Crystal	Symmetry	Case	Method	Remark	Result	observed
zircon-type BiVO4	-	-0.8% (100) biaxial strain	r2SCAN	-	mean atomic volume 14.2 A^3/atom	unstrained BiVO4 (I41/amd): volume 14.63 Å³/atom (diffraction)
MgZnW2O8	P2, monoclinic	-	PBEsol	-	formation energy per atom -2.26 eV atom⁻¹	-
C3I3N3	R-3c, rhombohedral	at 3 GPa	rVV10	-	reciprocal of the direction-averaged inverse hole effective mass 1.557 m₀	-
Ba2SeH2	I4/mmm, tetragonal	uniaxial strain ∥ [100]: -1.6%	HSE06	-	theoretical band gap 2.90 eV	-
VCu3	Pm-3m, cubic	-	MACE-MPA-0 (machine-learned potential)	without LO-TO splitting	highest Γ-point phonon frequency 208 1/cm	-
Sc6FeSe2	P-62m, hexagonal	-	r2SCAN	-	formation energy per atom -0.77 eV atom⁻¹	-
CoAg4Cu3	P3m1, trigonal	-	r2SCAN	-	cell parameter a 2.749 Å; unit cell dimension c 17.78 Å; mass per unit volume 9.716 g/cc; avg. NN distance r_NN 2.672 Å; shortest bond length from Co to its first coordination sphere 2.749 Å; maximum distance from Co to its first-shell neighbors 2.754 Å	-
Ti2Fe2Rh2SiAl	P-4m2	on the lattice of Ti2Fe2Rh2GaAl	PBEsol	-	avg. NN distance r_NN 2.541 Å; average nearest-neighbor distance at the 8-coordinate Si site 2.537 Å	-
HfNiGa	P-62m, hexagonal	+1.5% (0001) biaxial strain	r2SCAN	-	mean atomic volume 15.3 A^3/atom	-
ZnBAsO5	P3121	-	MACE-MPA-0 (machine-learned potential)	without LO-TO splitting	highest Γ-point phonon frequency 1142 1/cm	-
TiMnFe4	F-43m, cubic	-	RPA@PBEsol	doubtful: it includes the strain energy of another functional's geometry	formation energy per atom -0.13 eV atom⁻¹	-
ordered Rb0.5K0.5C	Cc, monoclinic	-	HSEsol	-	theoretical band gap 4.67 eV	-
Sr6N2BiSb	Fm-3m, cubic	-	mBJ	-	theoretical band gap 0.85 eV	-
Hf2ZrTiO8	C2/m, monoclinic	-	PBEsol	-	formation energy per atom -3.46 eV atom⁻¹	-
Pd5SnAs2	Immm, orthorhombic	-	PBEsol	-	density of states within about 0.2 eV of the Fermi energy 0.501 states/eV per atom	-
Ba2CoF6	I4/mmm, tetragonal	-	TASK	-	magnetic moment 0.33 μ_B/atom	-
Heusler MnCo2Si	Fm-3m, cubic	(001) plane strained biaxially by +2.4%, remaining dimensions unchanged	PBEsol+SOC	-	density of states within about 0.2 eV of the Fermi energy 0.307 states/eV per atom; largest single-site spin moment (m_max) 2.985 μ_B; maximum magnitude of the site-projected orbital moment 0.028 μ_B	unstrained MnCo2Si (L21, Fm-3m): ordered moment 3.6 μB (for Mn)
Sr2RhNiSi2	P-4m2, tetragonal	-	SCAN	-	theoretical band gap 0.00 eV	-
NbV2Sb	Ama2, orthorhombic	-	PET-MAD-S 1.6 (machine-learned potential)	-	frequency of the lowest Γ-point optical mode (negative values denote imaginary frequencies) 97.50 1/cm	-
Ru4RhNi	P3m1, trigonal	at 7.5 GPa	PBEsol	-	mean atomic volume 12.7 A^3/atom	-
InGaMgO4	R3m, rhombohedral	-	PBEsol	without LO-TO splitting	highest Γ-point phonon frequency 646 1/cm	-
Pb3ZrTi2O9	P4/mmm, tetragonal	at 1.5 GPa	HSE06	-	theoretical E_g^dir 2.749 eV	-
TiNi6Ge6	P6/mmm	-	MACE-MPA-0 (machine-learned potential)	-	formation energy per atom -0.34 eV atom⁻¹	-
NaSrHfNbO6	F-43m, cubic	-	GW (G0W0 from PBE)	-	theoretical E_g^dir 3.847 eV	-
Ba2AuN	R-3m	-	PBEsol+D3(BJ)	-	theoretical E_g^dir 0.593 eV	-
ZrPt4S7Se3	P3m1, trigonal	+1.6% (0001) biaxial strain	HSE06	-	theoretical band gap 0.18 eV	-
MoAu5	P-62m	+1% biaxial strain in the (0001) plane	r2SCAN	-	density of states within about 0.2 eV of the Fermi energy 0.458 states/eV per atom; spin polarisation in the vicinity of the Fermi level 9.36 %; largest single-site spin moment (m_max) 1.196 μ_B; ΔE vs. the undeformed cell 3.071 meV per atom; mean in-plane stress (negative in compression) 2.456 GPa	-
V2ZrCo3	P4/mmm	-	vdW-DF-cx	-	magnetic moment 0.24 μ_B/atom	-
Cs2AlGaC4O12	P-1	+2% uniaxial strain along [100], other dimensions held	PBEsol	-	theoretical band gap 4.04 eV	-
Hf2CrN	P63/mmc	-	HSE06	not the ground state; doubtful: it includes the strain energy of another functional's geometry	formation energy per atom -0.70 eV atom⁻¹	-
VFe2Ni3	P4/mmm, tetragonal	+0.8% (001) biaxial strain	MACE-MPA-0 (machine-learned potential)	-	mean atomic volume 11.7 A^3/atom	-
C18H4Cl4As4S4	P-1, triclinic	-	HSE06+D3(BJ)	-	theoretical band gap 1.51 eV	-